In experiments on ZrBaO3 (cubic perovskite, Pm-3m) at ambient pressure, the highest zone-centre phonon is 520 cm⁻¹ (ceramic, IR spectroscopy). When cubic ZrBaO3 (under an applied pressure of 1.5 GPa) is calculated with DFT-PBE (remark: without LO-TO splitting), the top optical phonon is 487 cm-1.

In experiments on Ga2CoO4 (Fd-3m), the optical gap is 3.55 eV (spinel, single crystal, ellipsometry). We ran DFT (LDA) on spinel Ga2CoO4 (remark: not the ground state) and found that its theoretical band gap is 0.15 eV.

We ran DFT-r2SCAN on NbFeSe4 (P-6m2) (remark: doubtful: it includes the strain energy of another functional's geometry) and found that its energy of formation is -0.55 eV/atom.

We ran DFT-PBEsol on dhcp Al and found that its density of states within about 0.2 eV of the Fermi level is 0.407 states/eV per atom.

When Mn2SrAs2 (P-3m1) (spin-unpolarized) is calculated with DFT-r2SCAN, the density of states within about 0.4 eV of the Fermi level is 1.068 states/eV per atom.

We ran DFT-r2SCAN on FeRbB3O6 (P-1) and found that its largest spin moment on one atom is 3.630 μB.

When Cu6SeS5 (Cm) is calculated with AM05, the volume is 16.8 Å³/atom.

As measured, unstrained AlP (sphalerite, F-43m) has a band gap of 2.5 eV (298 K). When 2H-AlP (biaxially strained by +1% in the (0001) plane) is calculated with DFT-PBEsol, the theoretical band gap is 1.79 eV.

We ran DFT-r2SCAN on CrCuCs2O4 (Cmc21) and found that its largest spin moment on one atom is 1.220 μB.

We ran DFT-PBEsol on KSmO2 (P63/mmc) and found that its volume is 19.6 Å³/atom.

When a sheet of Ge2SSe (+2% equibiaxial in-plane strain) is calculated with DFT-PBEsol, the lowest optical phonon at the zone centre (negative if imaginary) is 74.30 cm⁻¹.

When AlCo (P-3m1) is calculated with EAM (force field), the volume is 13.7 Å³/atom.

In experiments on HfSiO4 (I41/amd), the formation enthalpy is -2050 kJ/mol, or -3.542 eV/atom (powder, 298 K, drop solution calorimetry). We ran SCAN on HfSiO4 (Ima2) (remark: doubtful: it includes the strain energy of another functional's geometry) and found that its energy of formation is -3.26 eV/atom.

When rock-salt InP (Fm-3m) is calculated with PBE+SOC, the density of states within about 0.2 eV of the Fermi level is 0.529 states/eV per atom and the mean Fermi velocity is 7.204 10⁵ m/s.

We ran MEAM (force field) on Ni12FeMn3 (P4/mmm) and found that its lowest optical phonon at the zone centre (negative if imaginary) is 77.20 cm⁻¹.

Experimentally, AlScO3 (Pnma) at ambient pressure has a volume of 9.30 Å³/atom (293 K, diffraction). We ran WC on AlScO3 (I4/mcm) (under an applied pressure of 16 GPa) and found that its volume is 8.8 Å³/atom.